CdZnAsBr [R3m, #160] by PBEsol+D3 → heat of formation -0.2 eV per atom
V2NiSi6 [Immm] by r²SCAN (remark: doubtful: it includes the strain energy of another functional's geometry) → heat of formation -0.2 eV per atom
ScGaAl2O6 [R3, #146], ordered, space group R3, 50% unlike pairs by GGA-PBEsol → heat of formation -2.9 eV per atom
Cu2InAlO4 [P-3m1], -0.8% biaxial strain in the (0001) plane by SevenNet-0+D3(BJ) (machine-learned potential) → volume per atom 12 A^3/atom
HgBrI [P-4m2, #115] by GW (G0W0 from PBE) → calculated direct band gap 1.664 eV [experimental value: HgBrI (alloy, Cmc21): band gap = 2.7 eV (approximate absorption edge from UV-vis diffuse reflectance)]
cubic SrTiO3 [Pm-3m], -1% uniaxial strain along [001] by rigid-ion Morse (force field) → min. optical phonon freq. at Γ (imag. as negative) 170.2 cm^-1
PbMgSSe [Amm2, #38] by rev-vdW-DF2 → volume per atom 25 A^3/atom
Ti3Hf2C2N3 [I4/mmm, #139], (001) biaxial strain, ε = +2.4% by LDA → volume per atom 11 A^3/atom
rock-salt TlCl, in the unit cell of KCl by MACE-MPA-0 (machine-learned potential) (remark: without LO-TO splitting) → highest optical phonon frequency at Γ 74 cm^-1 [experimental value: unstrained TlCl (Pm-3m): zone-centre TO phonon = 63 cm⁻¹ (infrared reflectivity oscillator fit)]
Cd5HgS6 [P3m1, #156] by GGA-PBEsol → effective mass of electrons 0.09 m0
HfCoPtSi2 [I-4m2, #119] by GGA-PBEsol → mass density 11.38 g cm⁻³, mean distance to the closest neighbouring atom 2.416 Å, a-axis length 3.777 Å, unit cell dimension c 9.994 Å, mean distance d_avg of the 4 nearest atoms from the Pt site 2.333 Å
Nb7Mo [Pm-3, #200] by GFN1-xTB (tight binding) (remark: without LO-TO splitting) → highest optical phonon frequency at Γ 288 cm^-1
TaWTiN3 [Cm, #8] by GGA-PBE → volume per atom 10 A^3/atom
In6N5P [P3m1, #156], (0001) biaxial strain, ε = -1.6% by GGA-PBEsol → volume per atom 17 A^3/atom
Mo4AlS8 [F-43m, #216] by AM05 → volume per atom 17 A^3/atom [experimental value: volume = 17.65 Å³/atom (diffraction)]
Zn3WN4 [Pmn21, #31], (100) biaxial strain, ε = -3.6% by GGA-PBEsol (remark: doubtful) → effective mass of electrons 1.38 m0
WMoN2 [Pmma, #51] by SevenNet-l3i5 (machine-learned potential) → heat of formation -0.3 eV per atom
WMo [Cmmm, #65] by PET-MAD-S 1.6 (machine-learned potential) → volume per atom 16 A^3/atom
ZrZnP [P-62m] by SevenNet-l3i5 (machine-learned potential) (remark: without LO-TO splitting) → highest optical phonon frequency at Γ 286 cm^-1
Zr3SiO8 [Cmmm, #65] by GGA-PBEsol → min. optical phonon freq. at Γ (imag. as negative) -60.37 cm^-1, ⟨ε_∞⟩ 4.979, direction-averaged n(0) 2.231
GaAl2As3 [Imm2], -3.6% uniaxial strain along [100] by GFN1-xTB (tight binding) → volume per atom 22 A^3/atom
GeSi2 [P3m1, #156] by r²SCAN → compression modulus 89 GPa
NaHF2 [R-3m, #166] by RPBE → calculated direct band gap 7.014 eV
KScHf2O6 [I-42m] by GGA-PBEsol → heat of formation -3.1 eV per atom
LuPb2AsO6 [P4/mmm, #123] by r²SCAN → a-axis length 4.160 Å, unit cell dimension c 7.810 Å, mass density 9.341 g cm⁻³, mean distance to the closest neighbouring atom 2.117 Å, shortest O nearest-neighbour distance 1.706 Å, distance from oxygen to the furthest atom in its first coordination sphere 2.080 Å
hexagonal LaCl3 [P63/m, #176], 8 GPa by PET-OMAD-S (machine-learned potential) → volume per atom 22 A^3/atom
Pb2BeS2Se [P3m1, #156] by PET-OMAD-S (machine-learned potential) → min. optical phonon freq. at Γ (imag. as negative) -88.86 cm^-1
Au3CuSn4 [P2/m], +1.5% uniaxial strain along [001] by PBEsol+D3(BJ) → electronic density of states near the Fermi level (within about 0.2 eV) 0.343 states/eV per atom
Mg2Al2O5 [P-1, #2] by r²SCAN (remark: doubtful: it includes the strain energy of another functional's geometry) → heat of formation -3.1 eV per atom
Ni5Zn2Al3 [P4/mmm], +2% biaxial strain in the (100) plane by GGA-PBE → unit cell dimension c 15.07 Å, mass density 6.839 g cm⁻³, mean distance to the closest neighbouring atom 2.504 Å, shortest Zn nearest-neighbour distance 2.528 Å, distance from zinc to the furthest atom in its first coordination sphere 3.043 Å, relative change in the (100) interplanar spacing -2.673 %
Mg2Sn2SiO8 [C2/m, #12] by MACE-MPA-0 (machine-learned potential) → arithmetic mean of the Voigt and Reuss shear moduli 44.88 GPa, VRH Young's modulus 117.9 GPa
cinnabar HgTe [P3121, #152], in the unit cell of CdTe by PET-MAD-S 1.6 (machine-learned potential) → min. optical phonon freq. at Γ (imag. as negative) 24.78 cm^-1